| formula | space group | case | theory | remark | result | expt. |
|---|---|---|---|---|---|---|
| Ag6AuPd | P4/mmm | -3% strain along the [001] axis, no transverse cell relaxation | r²SCAN | - | near-Fermi-level density of states (DOS, window half-width ≈ 0.2 eV) 0.215 states/eV per atom; energy difference ΔE with respect to the unstrained lattice 7.009 meV atom⁻¹; tension-positive uniaxial stress -4.673 GPa | - |
| Co3Ir | R-3m | - | GGA-PBE | - | near-Fermi-level density of states (DOS, window half-width ≈ 0.2 eV) 1.347 states/eV per atom; Fermi-surface average of v_F 2.849 10⁵ m/s; spin polarisation of the electronic states near the Fermi level -40.04 %; largest local spin magnetic moment μ_spin 1.765 μ_B | - |
| ReSe3TeW | P3m1 | P = 6 GPa | rev-vdW-DF2 | - | near-Fermi-level density of states (DOS, window half-width ≈ 0.2 eV) 0.584 states/eV per atom | - |
| AsBrW | P-6m2 | P = 6 GPa | DFT-LDA | - | near-Fermi-level density of states (DOS, window half-width ≈ 0.2 eV) 0.710 states/eV per atom | - |
| EuSn3 | Pm-3m | - | r²SCAN | not the ground state; doubtful | near-Fermi-level density of states (DOS, window half-width ≈ 0.2 eV) 0.450 states/eV per atom; Fermi-surface average of v_F 4.302 10⁵ m/s | - |
| Al3Mg | Cmmm | biaxially strained by -3% in the (001) plane | GGA-PBE | - | near-Fermi-level density of states (DOS, window half-width ≈ 0.2 eV) 0.376 states/eV per atom; mean in-plane stress σ_∥ (positive = tensile) -4.379 GPa | - |
| CoNiPdRu | Pmmm | biaxially strained by -3% in the (001) plane | GGA-PBE | - | near-Fermi-level density of states (DOS, window half-width ≈ 0.2 eV) 1.390 states/eV per atom; spin polarisation of the electronic states near the Fermi level -7.54 %; largest local spin magnetic moment μ_spin 1.733 μ_B; mean in-plane stress σ_∥ (positive = tensile) -10.35 GPa | - |
| titanium mononitride | - | [110] axis strained uniaxially by +0.75% | WC | - | near-Fermi-level density of states (DOS, window half-width ≈ 0.2 eV) 0.407 states/eV per atom; Fermi-surface average of v_F 7.249 10⁵ m/s | - |
| NiPt | P4/mmm | on the lattice of NiFe | GGA-PBEsol | - | near-Fermi-level density of states (DOS, window half-width ≈ 0.2 eV) 1.519 states/eV per atom; Fermi-surface average of v_F 3.474 10⁵ m/s; largest local spin magnetic moment μ_spin 0.000 μ_B | unstrained Ni0.5Pt0.5 (alloy, Fm-3m): ordered moment 0.28 μB (for Ni, magnetic diffuse neutron scattering) |
| TaPbSe2 | P-6m2 | - | revPBE | - | near-Fermi-level density of states (DOS, window half-width ≈ 0.2 eV) 0.447 states/eV per atom; Fermi-surface average of v_F 5.008 10⁵ m/s | - |
| CuSSeV | Pmm2 | - | AM05 | - | near-Fermi-level density of states (DOS, window half-width ≈ 0.2 eV) 0.443 states/eV per atom; Fermi-surface average of v_F 2.482 10⁵ m/s; spin polarisation of the electronic states near the Fermi level 99.86 %; largest local spin magnetic moment μ_spin 1.885 μ_B | - |
| Co4HfZrSi4 | C2/m | -0.75% biaxial strain in the (100) plane | GGA-PBEsol | - | near-Fermi-level density of states (DOS, window half-width ≈ 0.2 eV) 0.502 states/eV per atom | - |
| BaNaSi4 | P2/m | - | GGA-PBE | - | near-Fermi-level density of states (DOS, window half-width ≈ 0.2 eV) 0.346 states/eV per atom | - |
| L12 scandium trialuminide | Pm-3m | - | GGA-PBE | - | near-Fermi-level density of states (DOS, window half-width ≈ 0.2 eV) 0.328 states/eV per atom; Fermi-surface average of v_F 7.162 10⁵ m/s | - |
| Al4Ni3 | C2/m | [001] axis strained uniaxially by +0.5% | DFT-LDA | - | near-Fermi-level density of states (DOS, window half-width ≈ 0.2 eV) 0.474 states/eV per atom | - |
| ZrTiC2 | P4/mmm | - | r2SCAN+SOC | - | near-Fermi-level density of states (DOS, window half-width ≈ 0.2 eV) 0.135 states/eV per atom | - |